Mn3CrO6 (P1) | r²SCAN+U | formation energy: -2.06 eV/atom
tetragonal Ni3PdS4 (P4_2/m, No. 84) | GGA-PBE | formation energy: -0.29 eV/atom
Lu2GaAlO6 (P31m) | HSE | formation energy: -3.10 eV/atom
Nb5Bi4 (I4/m) | r²SCAN | formation energy: -0.04 eV/atom
hexagonal Ca2Mn2NiAs3 (P6_3/mmc, No. 194) | r²SCAN | formation energy: -0.90 eV/atom
trigonal Ca6PtI10 (P-3m1, No. 164) | r²SCAN | formation energy: -1.71 eV/atom
triclinic CaAs3 (P-1, No. 2) | r²SCAN+rVV10 | formation energy: -0.69 eV/atom
cubic ScMg3 (Pm-3m, No. 221) | DFT-LDA | formation energy: -0.03 eV/atom
monoclinic PH2I2 (C2, No. 5) | r²SCAN+D4 | formation energy: -0.07 eV/atom
PON (P32) | r²SCAN | formation energy: -1.26 eV/atom [observed: PON (alloy, I-42d): formation enthalpy -371.7 kJ/mol, or -1.284 eV/atom (298 K, high-temperature solution calorimetry in sodium molybdate melt)]
monoclinic BaCo2O4 (P2_1/m, No. 11) | HSE | formation energy: -1.77 eV/atom
orthorhombic ordered Cs0.5Na0.5H (Cmcm, No. 63) | r²SCAN | formation energy: -0.25 eV/atom
rhombohedral Zn3CoScO6 (R3m, No. 160) | r²SCAN+U | formation energy: -2.05 eV/atom
Sb2Te (Cmcm) | r²SCAN+D4 | formation energy: 0.03 eV/atom
monoclinic CsHoF4 (C2/m, No. 12) | r²SCAN+rVV10 | formation energy: -4.02 eV/atom
rhombohedral TlSbTe2 (R-3m, No. 166) | GGA-PBE | formation energy: -0.23 eV/atom
monoclinic LiMnPO4 (P2_1/c, No. 14) | r²SCAN+U | formation energy: -2.50 eV/atom
monoclinic Rb2Cd2O3 (P2_1/c, No. 14) | r²SCAN+rVV10 | formation energy: -1.30 eV/atom
monoclinic Sr3Ga2As4 (C2/c, No. 15) | r²SCAN | formation energy: -1.06 eV/atom
CsNaCa2Bi2 (P-3m1) | r²SCAN | formation energy: -0.83 eV/atom
orthorhombic MoReB (Fmmm, No. 69) | r²SCAN | formation energy: -0.31 eV/atom
trigonal PbWO4 (P3_121, No. 152) | GGA-PBE | formation energy: -1.91 eV/atom [observed: PbWO4 (stolzite, I41/a): formation enthalpy -268.1 kcal/mol]
ScNbPd2Sn2 (I-42d) | r²SCAN | formation energy: -0.67 eV/atom
orthorhombic BaGaH5 (Pmn2_1, No. 31) | r²SCAN | formation energy: -0.34 eV/atom